crystal  symmetry  expt.  theory  remark  result
diaspore (AlO(OH))  Pnma  shear modulus = 117.2 GPa (by Brillouin spectroscopy, on a single crystal)  revTPSS  -  G (polycrystalline average) 114 GPa; isotropic Young's modulus 273 GPa; ν_iso 0.199; elastic stiffness constant C11 326 GPa; elastic stiffness constant C12 91.6 GPa; elastic stiffness constant C13 75.5 GPa
MgCu2-type HfMo₂  -  formation enthalpy = -19.2 kJ/mol (powder, high-temperature direct synthesis calorimetry)  revTPSS  -  formation energy per atom -0.15 eV atom⁻¹
forsterite (Mg₂SiO₄)  Pnma  -  vdW-DF-cx  -  elastic stiffness constant C33 308 GPa; elastic stiffness constant C44 77.4 GPa; elastic stiffness constant C66 65.2 GPa
BaMnF₄  Cmc2₁  -  r2SCANh  -  bulk elastic modulus 59 GPa
rocksalt YbTe  -  -  DFT (PBEsol)  -  G (polycrystalline average) 31.2 GPa; isotropic Young's modulus 75.9 GPa; ν_iso 0.217; elastic stiffness constant C11 122 GPa; elastic stiffness constant C12 5.9 GPa; elastic stiffness constant C13 5.9 GPa
dhcp La  P6₃/mmc  volume = 37.42 Å³/atom (diffraction)  rVV10  -  average volume per atom 37.9 A^3/atom
B2 HoRh  -  -  SCAN  4f moments left out  Rh spin magnetic moment m_s 0.00 μB
zincblende GaP  -  highest zone-centre phonon = 365 cm⁻¹ (zincblende, quoted experimental phonon frequency)  vdW-DF-cx  without LO-TO splitting  highest-frequency Γ mode without LO–TO splitting 354 cm^-1
pyrite-type SiP2  Pa-3  -  revPBE+D3  -  formation energy per atom -0.29 eV atom⁻¹
rocksalt NaBr  Fm3̄m  refractive index = 1.641 (at 589 nm, 298 K)  revPBE  of the electrons alone, at long wavelengths  refractive index (RI) 1.64; birefringence δ 0.000
Li₃NiCoMnO₆  C2  -  LAK  without LO-TO splitting  highest-frequency Γ mode without LO–TO splitting 604 cm^-1
zincblende AlP  -  smallest direct gap = 3.63 eV (zincblende, at zone centre, extrapolated to 0 K)  r2SCANh  -  calculated direct band gap 4.44 eV
1T-HfTe₂  P3̄m1  -  HSEsol  -  calculated E_g 0.00 eV
CdI2-type CoBr₂  -  -  PBEsol+U  of the electrons alone, at long wavelengths, on the crystal relaxed again in that  refractive index (RI) 2.10; birefringence δ 0.337
hexagonal WC  -  a = 2.906, c = 2.836 Å (298 K, grains in Co-bonded hard alloy, nitrided, X-ray diffraction)  BLYP  -  unit-cell edge length a 2.959 Å; unit cell dimension c 2.872 Å
half-Heusler TiCoSb  -  -  vdW-DF2  -  bulk elastic modulus 114 GPa